Computed values

formula; symmetry; system; method; remark; highest-frequency Γ mode without LO–TO splitting [1/cm]; experiment
ordered In₀.₈Al₀.₂P; R3m, No. 160; -; PET-OMat-S (machine-learned potential); without LO-TO splitting; 424; -
boron nitride (BN); P6̄m2, No. 187; [112̄0] axis strained uniaxially by +1.5%; LDA; without LO-TO splitting; 1376; unstrained BN (hexagonal, AA' stacking, P63/mmc): highest zone-centre phonon 1367 cm⁻¹ (infrared spectroscopy)
alpha-magnesium antimonide; -; -; PBE+D3; without LO-TO splitting; 252; -
HfZrS₂Se₂; Pm, No. 6; [010] axis strained uniaxially by +2.4%; r2SCAN+rVV10; without LO-TO splitting; 303; -
rubidium fluoride (RbF); P6₃/mmc, No. 194; -; MS2; "doubtful; without LO-TO splitting"; 181; RbF (Fm-3m): highest zone-centre phonon 156 cm⁻¹ (far-infrared reflection)
B20 cobalt monogermanide; P2₁3, No. 198; P = 4 GPa; PET-MAD-S 1.6 (machine-learned potential); without LO-TO splitting; 307; -
CrSi2; P6422; +2.4% uniaxial strain along [0001], other dimensions held; GGA-PBEsol; without LO-TO splitting; 461; unstrained CrSi2 (P6422): highest zone-centre phonon 456 cm⁻¹ (single crystal, 295 K, circularly polarised Raman)
L11 NiCu; R3̄m, No. 166; P = 1.5 GPa; MACE-MPA-0 (machine-learned potential); without LO-TO splitting; 265; -
SnGeSi₂O₈; Cmmm, No. 65; -; rigid-ion Morse (force field); without LO-TO splitting; 974; -
hafnium zirconium titanium nitride (HfZrTi₂N₄); Pmm2, No. 25; -; MACE-MPA-0 (machine-learned potential); without LO-TO splitting; 599; -
ordered ZnS₀.₅Se₀.₅; P4̄m2, No. 115; -; GGA-PBEsol; without LO-TO splitting; 286; -
TiVCN; P4/mmm; on the lattice of TiNbCN; WC; without LO-TO splitting; 564; -
platinum nickel arsenide (PtNiAs); P4/nmm, No. 129; -; PET-OMat-S (machine-learned potential); without LO-TO splitting; 246; -
tetragonal tungsten disilicide; -; -2.4% (001) biaxial strain; GGA-PBEsol; "doubtful: differences from other cells or methods may come from unequal k-meshes, smearings or other settings; without LO-TO splitting"; 443; WSi2 (I4/mmm): highest zone-centre phonon 450 cm⁻¹ (film, Raman scattering)
InS; P63/mmc; -; PET-MAD-S 1.6+D3(BJ) (machine-learned potential); without LO-TO splitting; 304; InS (Pnnm): highest zone-centre phonon 317.6 cm⁻¹ (single crystal, 300 K, Raman scattering)
scandium lead tantalum oxide (ScPb₂TaO₆); Amm2, No. 38; under biaxial strain of +2% in the (001) plane, other dimensions fixed; GGA-PBE; without LO-TO splitting; 676; unstrained ScPb2TaO6 (Fm-3m): highest zone-centre phonon 823 cm⁻¹ (single crystal, Raman scattering)
zirconium disulfide (ZrS₂); -; 2D sheet, uniaxially strained in-plane by +4.8%, normal to a shortest lattice vector; MACE-MPA-0 (machine-learned potential); without LO-TO splitting; 301; -
ordered Ta₀.₅Nb₀.₅W; F4̄3m, No. 216; -; SevenNet-0 (machine-learned potential); without LO-TO splitting; 162; -
barium selenide (BaSe); Fm3̄m, No. 225; in the SrSe lattice; r²SCAN; without LO-TO splitting; 148; unstrained BaSe (Fm-3m): highest zone-centre phonon 100 cm⁻¹ (infrared reflection TO mode)
hcp cadmium; P6₃/mmc, No. 194; -4.5% (101̄0) biaxial strain; GGA-PBEsol; without LO-TO splitting; 135; -
indium gallium aluminum nitride (InGaAlN₃); P3m1, No. 156; -; SevenNet-l3i5 (machine-learned potential); without LO-TO splitting; 708; -
gallium aluminum phosphide (Ga₅AlP₆); P3m1, No. 156; -1% (0001) biaxial strain; GGA-PBE; without LO-TO splitting; 446; -
Mo₂Ti₂CN₃; R3m, No. 160; -; PET-OMAD-S (machine-learned potential); without LO-TO splitting; 687; -
rutile tin dioxide; -; shear strain of +2.4% between the [001] and [100] directions; GGA-PBEsol; without LO-TO splitting; 733; unstrained SnO2 (rutile, P42/mnm): highest zone-centre phonon 779.5 cm⁻¹ (powder, 80 K, Raman spectroscopy)